DFT results

Formula & Space group & Method & V/N [Å³/atom] & observed \\
\hline
cubic Mg-Pt compound MgPt3 & Pm-3m & r²SCAN & 15 & MgPt3 (P4/mmm): volume 14.00 Å³/atom (diffraction) \\